Calculated properties

formula  symmetry  case  theory  remark  ω_max(Γ) [cm^-1]  experimental value
SnPdAuIn  P3m1, #156  -  PET-MAD-S 1.6 (machine-learned potential)  without LO-TO splitting  184  -
TiZrN2O  Cc, #9  -  MACE-MPA-0 (machine-learned potential)  without LO-TO splitting  737  -
ordered Hf0.75Zr0.25N  Imm2, #44  -  MACE-MPA-0 (machine-learned potential)  without LO-TO splitting  594  -
SrFI  P4/nmm, #129  nanosheet, 1 layer  SevenNet-0+D3(BJ) (machine-learned potential)  without LO-TO splitting  277  -
MgGeO3  C2/m  -  rigid-ion Morse (force field)  without LO-TO splitting  886  MgGeO3 (R-3): highest zone-centre phonon 722 cm⁻¹ (powder, Raman and infrared spectroscopy)
Zn3CdCl8  R-3m  -  DFT (LDA)  without LO-TO splitting  273  -
AlCrNbC  P-6m2, #187  -  PET-OMat-S (machine-learned potential)  without LO-TO splitting  622  -
Ti2NbN3  P-3m1  -  DFT (PBEsol)  without LO-TO splitting  599  -
Zr2N2ClBr  R3m, #160  -  PBE+D3(BJ)  without LO-TO splitting  604  -
CdSnTe3  R3m  -  MACE-MPA-0 (machine-learned potential)  without LO-TO splitting  116  -
Ti2HfN3  P-3m1, #164  -  MACE-MPA-0 (machine-learned potential)  without LO-TO splitting  510  -
ordered Cd0.8Zn0.2Te  R3m, #160  -  bond-order (force field)  without LO-TO splitting  221  -
Zn4CdS4Te  R3m, #160  -  Stillinger-Weber (force field)  without LO-TO splitting  447  -
GaIn3Te2Se2  Cm, #8  -  PET-OMat-S+D3(BJ) (machine-learned potential)  without LO-TO splitting  239  -
Mo5Ti2  C2/m, #12  -  MACE-MPA-0 (machine-learned potential)  without LO-TO splitting  273  -
NiCoMn  P3m1, #156  -  MACE-MPA-0 (machine-learned potential)  without LO-TO splitting  193  -
In4AgNi  I422, #97  -  SevenNet-0 (machine-learned potential)  without LO-TO splitting  146  -
SnGe2SeTe2  P3m1, #156  -  DFT (LDA)  without LO-TO splitting  182  -
ScYN2  C2/m, #12  -  PET-MAD-S 1.6 (machine-learned potential)  without LO-TO splitting  614  -
ordered Ta0.8Nb0.2C  C2/m, #12  -  DFT (PBE)  without LO-TO splitting  645  -
ScGaO3  C2/m  -  MACE-MPA-0 (machine-learned potential)  without LO-TO splitting  686  -
Al3NiRhIr  P4mm, #99  -  DFT (PBE)  without LO-TO splitting  397  -
WV2Ge6  C222, #21  -  PET-OMAD-S (machine-learned potential)  without LO-TO splitting  282  -
Sn8AuPd  C222, #21  -  PET-OMat-S (machine-learned potential)  without LO-TO splitting  148  -